rev-vdW-DF2 predicts that Hf4ZrN5 (R-3m) (at 3 GPa) has a volume of 11.4 Å³/atom.

PET-OMAD-S (machine-learned potential) gives NbSiC2 (P3m1) a volume of 12.2 Å³/atom.

TPSS gives AlCuAgPt (Pmmm) a density of states within about 0.2 eV of the Fermi level of 0.365 states/eV per atom and a mean Fermi velocity of 7.276 10⁵ m/s.

HSE06 predicts that CoTiBi2O6 (Fm-3m) (remark: doubtful: a missing or small moment may come from starting with too little spin, or none) has a net moment of 0.06 μB/atom.

r2SCAN predicts that Mg3S2Te (P3m1) has a lowest optical phonon at the zone centre (negative if imaginary) of 49.02 cm⁻¹.

PBEsol predicts that NbHf2O6 (P-3m1) has a lowest optical phonon at the zone centre (negative if imaginary) of 85.49 cm⁻¹.

GLLB-SC predicts that LiSi2N3 (Cmc21) (applied [100]–[001] shear of +1.12%) has a theoretical band gap of 8.07 eV. When unstrained LiSi2N3 (Cmc21) is measured, the optical gap is 6.4 eV (the energy of exciton creation, at an unstated temperature, by diffuse reflectance).

PET-MAD-S 1.6 (machine-learned potential) predicts that NbAs (I41md) (lattice fixed to that of NbP) has a bulk modulus of 230 GPa. When NbAs (tetragonal, I41md) is measured, the bulk modulus is 179.6 GPa (powder, 300 K, high-pressure XRD).

WC gives SnHfO4 (P21/c) (remark: doubtful: it includes the strain energy of another functional's geometry) an energy relative to the P-4m2 structure of -32.28 meV/atom.

SevenNet-0 (machine-learned potential) gives AlGa2NP2 (Imm2) (at 20 gigapascals) a volume of 14.5 Å³/atom.

PBE predicts that layered perovskite RuSr2O4 (I4/mmm) ((001) plane strained biaxially by -2.4%) has a theoretical band gap of 0.00 eV.

PBEsol gives CuAu-I ordered GaInAs2 ((001) plane strained biaxially by +0.75%) a volume of 25.6 Å³/atom.

GFN1-xTB (tight binding) predicts that SiSn (R-3m) has a volume of 26.5 Å³/atom.

r2SCAN gives Bi2Ag2Au (Cmce) (at 2 gigapascals) a longest distance from Ag to its first shell of neighbours of 2.996 Å and a change in volume of -2.667 %.

PBE gives PrFe4Sb12 (Im-3) a lattice constant a of 9.185 Å. When it is measured, a = 9.135 Å (X-ray diffraction).

PBE gives Al2GaIn2P5 (Cm) ((001) plane strained biaxially by -2%) a longest distance from Al to its first shell of neighbours of 2.395 Å and a strain normal to the (001) plane of 1.607 %.

r2SCAN gives Hf3V2N5 (Immm) (remark: doubtful: it includes the strain energy of another functional's geometry) an energy of formation of -1.69 eV/atom.

PET-OMat-S+D3(BJ) (machine-learned potential) predicts that chalcopyrite InCuSe2 (I-42d) ((001) plane strained biaxially by +0.75%) has a lowest optical phonon at the zone centre (negative if imaginary) of 48.07 cm⁻¹.

rev-vdW-DF2 gives SnGe (I-4m2) a theoretical band gap of 0.00 eV.

WC predicts that Ta2Ti (Fd-3m) has a density of states within about 0.2 eV of the Fermi level of 2.001 states/eV per atom, a spin polarisation near the Fermi level of -22.18 % and a largest spin moment on one atom of 0.449 μB.

PBEsol gives InBPAs (P3m1) a density of states within about 0.2 eV of the Fermi level of 0.084 states/eV per atom.

HSE06@PBE gives 3C-SiC (F-43m) ((110) plane strained biaxially by +2.25%) a theoretical smallest direct gap of 5.391 eV. When unstrained SiC (cubic, F-43m) is measured, the smallest direct gap is 6.0 eV (300 K).

MACE-MPA-0 (machine-learned potential) gives Al8Mn4Ta (I4/mmm) a shear modulus (Hill average) of 74.68 GPa, a Young's modulus (Hill average) of 182.6 GPa, an elastic constant C11 of 255.5 GPa, an elastic constant C12 of 42.44 GPa, an elastic constant C13 of 51.55 GPa and an elastic constant C33 of 191.7 GPa.

PET-MAD-S 1.6 (machine-learned potential) predicts that Hf3Si3N8 (R3) (remark: without LO-TO splitting) has a top optical phonon of 913 cm-1.